DFT results

Cr3Ga3Al6Si (P6_3/mmc) was studied in GGA-PBE, where its lattice constant a equals 7.511 Å and its lattice constant c equals 7.848 Å. Within GGA-PBE, WMoCo6 (P-6m2) (+2% [11-20] uniaxial strain) is found to have a lattice constant a of 5.104 Å, a lattice constant c of 4.071 Å, a density of 11.31 g/cm³, a mean distance to the nearest neighbour of 2.498 Å, a shortest distance from Co to its first shell of neighbours of 2.477 Å and a longest distance from Co to its first shell of neighbours of 2.689 Å. Within GGA-PBEsol, chalcopyrite NaPN2 (I-42d) (-0.8% biaxial strain in the (001) plane) is found to have a lattice constant a of 4.927 Å, a lattice constant c of 7.081 Å, a density of 3.168 g/cm³, a mean distance to the nearest neighbour of 1.826 Å, a shortest distance from P to its first shell of neighbours of 1.641 Å and a longest distance from P to its first shell of neighbours of 1.641 Å. Experiment gives unstrained NaPN2 (I-42d) a = 4.972, c = 6.976 Å (diffraction). Sr2HfTiO6 (I4/m) (-1.5% biaxial strain in the (001) plane) was studied in GGA-PBEsol, where its lattice constant a equals 5.516 Å, its lattice constant c equals 8.121 Å, its density equals 6.687 g/cm³, its mean distance to the nearest neighbour equals 2.083 Å, its shortest distance from O to its first shell of neighbours equals 1.934 Å and its longest distance from O to its first shell of neighbours equals 2.071 Å. Within GGA-PBE, YLuAl2O6 (I-42m) (at a pressure of 10 GPa) is found to have a lattice constant a of 5.129 Å, a lattice constant c of 7.355 Å, a density of 7.104 g/cm³, a mean distance to the nearest neighbour of 1.941 Å, a shortest distance from Al to its first shell of neighbours of 1.839 Å and a longest distance from Al to its first shell of neighbours of 1.870 Å. In2GaAs3 (P3m1) was studied in r²SCAN, where its lattice constant a equals 4.217 Å, its lattice constant c equals 10.36 Å, its density equals 5.455 g/cm³ and its mean distance to the nearest neighbour equals 2.547 Å. Within GGA-PBE, TaWTe8 (P422) is found to have a lattice constant a of 6.640 Å, a lattice constant c of 6.882 Å, a density of 7.582 g/cm³ and a mean distance to the nearest neighbour of 2.854 Å. hexagonal Mg2Ni (P6222) was studied in GGA-PBE, where its lattice constant a equals 5.198 Å, its lattice constant c equals 13.20 Å, its density equals 3.462 g/cm³, its mean distance to the nearest neighbour equals 2.645 Å and its shortest distance from Ni to another atom equals 2.599 Å. Experimentally, it has a = 5.212, c = 13.247 Å (hexagonal) and a density of 3.46 g/cm³ (Mg2Ni type).